LAK predicts that CdMn2Br6 in P-31m has a magnetic moment per atom of 1.11 μB/atom. PBEsol gives the TlMnCl3(0 0 1) surface in Pnma, no. 62 (21.7-Å-thick slab) a maximum local spin moment of 4.392 Bohr magnetons. PBEsol predicts that Hf3Zr4Sc5Co2Bi4 in Amm2, no. 38 has an E_form of -0.38 eV atom⁻¹. Experimentally, undoped PbO (tetragonal alpha-PbO, P4/nmm) has a band gap of 1.9 eV (optical measurement). r2SCAN+D3(BJ) gives Pb-site Ag (AgPb) in alpha-PbO (dopant: Ag, 6.25%) a theoretical widest DOS gap near the Fermi level E_F of 0.657 eV and a theoretical gap between the highest occupied and lowest unoccupied levels of 0.657 eV. vdW-DF3-opt1 gives L12 VRh3 an electronic density of states near the Fermi level (within about 0.4 eV) of 0.759 states/eV per atom. r2SCAN+rVV10 predicts that a neutral Ar interstitial defect (Ar_i) in AlAsSe3 in C2/m, no. 12 (30-atom supercell, referenced to the pure elements) (remark: doubtful: it includes the strain energy of another functional's geometry) has a defect formation enthalpy ΔH_f of 0.77 eV. PBEsol predicts that the ordered BeSe0.5Te0.5(1 1 0) surface in I-42d, no. 122 (5.7-Å-thick slab) has an ionization energy of 5.68 eV. As measured, Al2O3 (phase not stated) has an electron affinity of 1.35 eV. HSE12s gives the Al2O3(0 0 1) surface in P21/c, no. 14 (5.0-Å-thick slab) an electron affinity (EA) of 2.49 eV. r2SCAN+rVV10 predicts that Sn substituting for W (next to 6 Te) in W2Mo2STe7 in P3m1 (1 in 6) (remark: doubtful: the moment doesn't fit the electron count, so bands are partly filled on this k-mesh) has a net μ_spin per cell of 0.951 Bohr magnetons and a maximum local spin moment of 0.301 Bohr magnetons. MACE-MPA-0 (machine-learned potential) predicts that Sn3Ge4C in R3m, no. 160 has a ΔE_mix vs. P-43m Sn3Ge5 and P-43m Sn3C5 of 47.37 meV atom⁻¹. SCAN predicts that Bi2WO6 in Aea2, no. 41 has a theoretical band gap of 2.22 eV. HSE06 predicts that isokite (CaMgPO4F) has a theoretical widest DOS gap near the Fermi level E_F of 7.692 eV and a theoretical gap between the highest occupied and lowest unoccupied levels of 7.692 eV. HSE06 gives the Ti5In(0 1 0) surface in Cmmm, no. 65 (12.5-Å-thick slab) an electronic density of states near the Fermi level (within about 0.2 eV) of 1.005 states/eV per atom. Experimentally, undoped MgTe (β, wurtzite, P63mc) has a band gap of 3.49 eV (direct). PBE0 gives Te-site Ge (GeTe) in wurtzite MgTe (1 out of 18) (remark: doubtful: differences from other cells or methods may come from unequal k-meshes, smearings or other settings) a theoretical widest DOS gap near the Fermi level E_F of 1.540 eV and a theoretical gap between the highest occupied and lowest unoccupied levels of 1.540 eV. HSE06 predicts that Zn-site Ga (GaZn) in Mg2ZnS2Se in Cmc21, no. 36 (1 out of 8) has a substitution energy of 1.74 eV. WC predicts that the Zr2MoAu(1 1 0) surface in P4/mmm, no. 123 (9.6-Å-thick slab) (remark: doubtful: it includes the strain energy of another functional's geometry) has a surface energy per unit area of 1.89 J m-2. r²SCAN gives TaW4MoN6 in P-6m2 an a of 2.872 Å and a c-axis lattice parameter of 17.26 Å. PBEsol predicts that the Y2Ge3(0 0 1) surface in Immm, no. 71 (12.5-Å-thick slab) has a work function φ of 2.28 eV. PBEsol gives Sr2P in Fd-3m an electronic density of states near the Fermi level (within about 0.4 eV) of 0.493 states/eV per atom. HSE06 predicts that Cs4Ga2H8ClF in I4/mmm, no. 139 has a ΔE_mix vs. P4/mmm Cs2GaH4F and P4/mmm Cs2GaH4Cl of -8.066 meV atom⁻¹. optPBE-vdW predicts that a neutral vacancy on the Hf sublattice (VHf) (11-fold site) in Hf2Ge in P-62m, no. 189 (27-site supercell) has an electronic density of states near the Fermi level (within about 0.4 eV) of 0.695 states/eV per atom. r²SCAN predicts that the ordered ScTe0.5S0.5(11-20) surface in P63/mmc, no. 194 (5.7-Å-thick slab) has an electronic density of states near the Fermi level (within about 0.4 eV) of 0.504 states/eV per atom. r²SCAN gives the TiNbRu3Al(0 1 0) surface in Amm2, no. 38 (8.6-Å-thick slab) an electronic density of states near the Fermi level (within about 0.2 eV) of 0.645 states/eV per atom. MACE-MPA-0 (machine-learned potential) predicts that the Sr2Pd2Zn3(0 1 0) surface in C2/m, no. 12 (10.3-Å-thick slab) has a surface energy per unit area of 0.81 J m-2. SevenNet-0 (machine-learned potential) gives Pd2Pt6In in Imm2, no. 44 a G_VRH of 41.93 GPa, a Hill Young's modulus E_H of 118.0 GPa, a highest phonon frequency at q = 0 for the cell used in the calculation of 144.6 cm-1, a ΔE_mix vs. I4/mmm Pt8In and I4/mmm Pd8In of -21.85 meV atom⁻¹, a Poisson's ratio (Voigt–Reuss–Hill average) of 0.407 and a polycrystalline longitudinal sound velocity of 3.945 km s⁻¹. r²SCAN gives Sr4Cu4Bi3Sb in Imm2, no. 44 an average distance from Sb to its 3 nearest neighbors of 2.611 Å. r²SCAN gives a neutral As-on-Sb antisite (AsSb) (site 3 of 3) in Ga3AsSb2 in Pmm2, no. 25 (24-site supercell) an average outward breathing displacement of the defect's nearest neighbours of -0.134 Å and a maximum displacement of a host atom from its unrelaxed position of 0.145 Å. r²SCAN gives Br-site S (SBr) in K2PtCl6-type K2RuBr6 (1 out of 24) (remark: doubtful: the cells may be in different spin or electronic states, so their differences needn't come from the stated change) an electronic density of states near the Fermi level (within about 0.4 eV) of 0.302 states/eV per atom. rVV10 gives Na-site Sr (SrNa) in Na2H6PtO6 in P-3, no. 147 (dopant: Sr, 25%) a net μ_spin per cell of 1 Bohr magnetons and a maximum local spin moment of 0.561 Bohr magnetons. r²SCAN predicts that a (10-10) film of Zr6CuAs2 (about 13 Å thick (on the ordered crystal's own axes), with Hf for the outermost Zr) has an electronic density of states near the Fermi level (within about 0.2 eV) of 0.892 states/eV per atom. MACE-MPA-0 (machine-learned potential) predicts that the (101) surface of Rb2NiBr4Cl2 in I4/mmm (17.3 Å film) has a surface energy per unit area of 0.08 J m-2. SCAN predicts that Ge4P5N3 in R3, no. 146 (remark: doubtful: it includes the strain energy of another functional's geometry) has a ΔE_mix vs. Pa-3 GeN2 and Pa-3 GeP2 of 157.8 meV atom⁻¹.